Simulation summary

Formula; Space group; Functional; Remark; Elastic constant C33 [GPa]; Elastic constant C44 [GPa]; Elastic constant C66 [GPa]; lab value
rutile GeO2; P42/mnm; optB86b-vdW; -; 519; 139; 240; C33 = 599.4 GPa (single crystal, ultrasonics), C44 = 161.5 GPa (rutile structure, 298 K), C66 = 258.4 GPa (single crystal, ultrasonics)
YbTe (ytterbium(II) telluride); Fm-3m; rVV10; -; 106; 18.9; 18.9; -
half-Heusler ZrNiSn; F-43m; BEEF-vdW; -; 222; 64.9; 64.9; -
Fe7C3; Pnma; DFT-HSE06; "it relaxed far from the starting structure; perhaps far from converged in the k-mesh"; 265; 73.8; 65.2; -
brucite Mg(OH)2; P-3m1; HSE06+D3; -; 81.1; 32.1; 64.1; C33 = 46.3 GPa (brucite, trigonal, single crystal, 300 K, Brillouin scattering), C44 = 21.7 GPa (brucite, trigonal, single crystal, 300 K, Brillouin scattering)
NaCl-type strontium monotelluride; -; DFT-PBE; -; 75.2; 14.8; 14.8; -
tetragonal titanium dodecaberyllide; -; SCAN; -; 287; 130; 120; -
rock-salt KBr; Fm-3m; SCAN; -; 41.3; 5.3; 5.3; C44 = 5.05 GPa (single crystal, 293 K, ultrasonic)
carobbiite (potassium fluoride); -; r²SCAN0; -; 79.5; 12.8; 12.8; C44 = 12.52 GPa (NaCl type, single crystal, 300 K, adiabatic)
orthorhombic lead hafnium oxide; Pbam; optB86b-vdW; -; 260; 72.9; 84.9; -
tetragonal zircon bismuth vanadium tetraoxide; -; PBE+U; -; 260; 34.8; 11.1; -
LiGdF4; I41/a; RPBE; -; 122; 31.2; 24.0; -
GaN (gallium mononitride); -; BLYP; -; 339; 90.3; 107; C33 = 398 GPa (wurtzite), C44 = 105 GPa (wurtzite, single crystal, bulk), C66 = 123 GPa (wurtzite, single crystal, bulk)
wakefieldite (cerium(III) vanadate); -; DFT-PBE; -; 270; 38.4; 12.2; -
colquiriite lithium calcium aluminium fluoride; -; rVV10; -; 107; 52.0; 38.0; -
sursassite Mn2Al3Si3O11(OH)3; -; B3LYP; -; 266; 56.7; 90.3; -
antifluorite Mg2Ge; Fm-3m; optB86b-vdW; -; 113; 44.0; 44.0; C44 = 46.5 GPa (sound velocities)
Bi12SiO20 (bismuth silicon oxide); I23; optB88-vdW; -; 125; 25.5; 25.5; C44 = 24.7 GPa
B2 cobalt monoaluminide; -; r²SCAN+D4; -; 333; 164; 164; -
zinc aluminate spinel; Fd-3m; HSE06+D3; -; 315; 153; 153; C44 = 139 GPa (spinel, single crystal, 298 K, Brillouin scattering)
Si2ON2; Cmc21; HSEsol; -; 334; 143; 79.4; -
PbBi2S4; Pnma; AM05; it relaxed far from the starting structure; 77.3; 30.3; 10.3; -
calcium magnesium orthosilicate olivine; -; AM05; -; 217; 59.1; 49.2; -
delafossite PdCrO2; -; PBE0; -; 574; 53.0; 83.0; -
calcite calcium carbonate; R-3c; r²SCAN+D3; -; 90.9; 36.9; 47.5; C33 = 85.2 GPa (calcite), C44 = 32.7 GPa (calcite, single crystal, 298 K), C66 = 43.3 GPa (calcite, single crystal)
B1 rubidium chloride; -; optB86b-vdW; -; 44.5; 4.3; 4.3; C44 = 4.7 GPa (cubic, 298 K)
Re2P; Pnma; r²SCANh; -; 549; 236; 202; -
CaO (burnt lime); -; rVV10; -; 221; 76.4; 76.4; C44 = 81 GPa (NaCl type, single crystal, 298 K, adiabatic)
Th3P4-type trihafnium tetranitride; -; OFR2; -; 455; 133; 133; -
Nb2CAs MAX phase; P63/mmc; rev-vdW-DF2; -; 348; 171; 112; -
tetragonal CsPb2Br5; I4/mcm; vdW-DF2; -; 17.7; 8.0; 13.8; -
NaClO3; P213; r²SCAN+rVV10; -; 66.1; 13.4; 13.4; C44 = 11.6 GPa (cubic, single crystal, 298 K)